Computed values

WMoS2Se2 (P3m1), +1% uniaxial strain along [11-20]
functional: r²SCAN0
theoretical band gap: 1.29 eV
experiment: WMoS2Se2 (alloy, P63/mmc): optical gap = 1.74 eV (nanostructure, UV-Vis absorbance)

SnVS3Se (#156)
functional: PBE+D3(BJ)
spin polarisation near the Fermi level: 87.67 %
largest spin moment on one atom: 1.150 μB

Ni3Pt3Fe2 (#12), +2% biaxial strain in the (001) plane
functional: DFT-PBE
magnetic moment: 1.07 μB per atom

NbCoNiAl (P4mm)
functional: PET-OMat-S (machine-learned potential)
bulk modulus: 179 GPa

Ti2MoPtSi4 (Pm), at 16 GPa
functional: DFT-PBEsol
volume: 13.3 Å³ per atom

ordered MoTa0.5Nb0.5O4 (#35), -4.5% biaxial strain in the (001) plane
functional: DFT (LDA)
volume: 10.8 Å³ per atom

SiGeO4 (Cmmm), -2.25% biaxial strain in the (001) plane, other dimensions held
functional: DFT-PBEsol
static dielectric constant: 10.9

Sr2TiMnO6 (P4/mmm), +1% uniaxial strain along [100]
functional: DFT-PBEsol
remark: not the ground state
magnetic moment: 0.30 μB per atom

ordered Ta0.5Nb0.5Mo (#47)
functional: DFT-PBEsol
volume: 16.3 Å³ per atom

MoP (#194), started as NiAs type
functional: PET-MAD-S 1.6 (machine-learned potential)
volume: 14.3 Å³ per atom
experiment: MoP (P-6m2): volume = 14.35 Å³/atom (diffraction)

YO (#216), -1% biaxial strain in the (110) plane
functional: DFT-PBE
density of states within about 0.2 eV of the Fermi level: 0.749 states/eV per atom
mean Fermi velocity: 3.957 10⁵ m/s
energy relative to the unstrained cell: 1.931 meV/atom
mean in-plane stress, positive in tension: -1.803 GPa

NbWSe3Te (P3m1)
functional: PBE+D3(BJ)
density of states within about 0.2 eV of the Fermi level: 0.680 states/eV per atom

TiLa2O5 (#62), -3% uniaxial strain along [100], other dimensions held
functional: DFT-PBE
hole mass (harmonic mean over directions): 2.318 m_e
energy relative to the unstrained cell: 7.957 meV/atom
uniaxial stress, positive in tension: -5.130 GPa

tetradymite-type Sb2SeTe2
functional: PET-OMAD-S+D3(BJ) (machine-learned potential)
volume: 28.0 Å³ per atom
experiment: volume = 30.32 Å³/atom (302 K, diffraction)

α-Bi2Se3, +3% biaxial strain in the (0001) plane, other dimensions held
functional: GFN1-xTB (tight binding)
energy relative to the unstrained cell: 14.85 meV/atom
mean in-plane stress, positive in tension: 2.840 GPa

TiSiO4 (#216)
functional: DFT-HSE06
theoretical band gap: 5.65 eV